DFT results

SevenNet-0 (machine-learned potential) run on Pb2SrCaTi4O12 (space group I4/mmm) finished: V/N = 12.3 Å³ per atom
rVV10 run on WPtS2Se2 (space group C2/m), at 3 GPa finished: V/N = 20.1 Å³ per atom
r²SCAN+D4 run on Bi5Sb3 (space group R3m), ε_[11-20] = +1.6%, uniaxial finished: V/N = 34.3 Å³ per atom
PBEsol run on BaCaTi2O6 (space group P4/mmm) finished: V/N = 11.9 Å³ per atom
PBE run on TaNbO5 (space group Pm), 1.5 GPa finished: V/N = 14.0 Å³ per atom
MACE-MPA-0 (machine-learned potential) run on Cu2AsCl (space group P3m1), -1% biaxial strain in the (0001) plane finished: V/N = 17.4 Å³ per atom
MACE-MPA-0 (machine-learned potential) run on D022 VNi3, 8 GPa finished: V/N = 11.0 Å³ per atom [measured: VNi3 (I4/mmm) at ambient pressure: volume = 11.14 Å³/atom (diffraction)]
PBE run on Fe2CoPt5Ni2 (space group P4mm), -0.5% biaxial strain in the (100) plane finished: V/N = 13.6 Å³ per atom
PBEsol run on TaPtAl2 (space group Pmc2_1) finished: V/N = 15.6 Å³ per atom
PBEsol run on Mn2Ni4InGa (space group R-3m) finished: V/N = 12.4 Å³ per atom
PBEsol run on SrHfO3 (space group Pnma) finished: V/N = 13.5 Å³ per atom
r2SCAN run on SnGe (space group I-4m2), biaxial ε_∥ = +1.6%, (001) plane finished: V/N = 29.4 Å³ per atom